Within LDA, a (1 0 0)-oriented ordered Ta₀.₅Nb₀.₅Se₄ surface (No. 89) (6.0 Å thin film) is found to have a work function of 4.75 eV.
The (001) surface of PdSe2 (Pa-3) (12.5 Å film) was studied in LDA, where its work function equals 5.12 eV. In the lab, PdSe2 (puckered pentagonal layered, Pbca) shows a work function of 4.88 eV (film, 20 layers, Kelvin probe force microscopy).
Within PBEsol, a (112̄0)-oriented rhombohedral elemental bismuth surface (No. 166) (9.2 Å thin film) is found to have a work function of 3.89 eV. As measured, Bi (rhombohedral, R-3m) has a work function of 4.34 eV.
Within PBEsol, a (1 0 0)-oriented WGeSi surface (No. 107) (4.9 Å thin film) is found to have a work function of 4.86 eV.
Within PBE, a (101̄0)-oriented TiTaAlC surface (No. 164) (13.3 Å thin film) is found to have a work function of 3.92 eV.
Within PBEsol, a sheet of C2As2Te is found to have a work function of 4.69 eV.
Within PBE, a (1 1 0)-oriented rocksalt titanium mononitride surface (9.0 Å thin film) is found to have a work function of 3.06 eV. Measurements on TiN (Fm-3m) find a work function of 3.74 eV.
Within PBE, a (0 1 0)-oriented C54 titanium digermanide surface (No. 70) (4.3 Å thin film) is found to have a work function of 4.74 eV.
Within PBEsol, a (0 0 1)-oriented MnFe₂Ni₃ surface (No. 10) (12.2 Å thin film) is found to have a work function of 5.00 eV.
A two-dimensional crystal of TiPBr (No. 156) (5-layer) was studied in r²SCAN+D3(BJ) (remark: doubtful), where its work function equals 4.12 eV.
Within WC, a sheet of LaYC2I2 (Cm) (1 layer) (remark: doubtful) is found to have a work function of 4.53 eV.
Within LDA, a (101̄0)-oriented NbSiC₂ surface (No. 186) (11.0 Å thin film) is found to have a work function of 4.02 eV.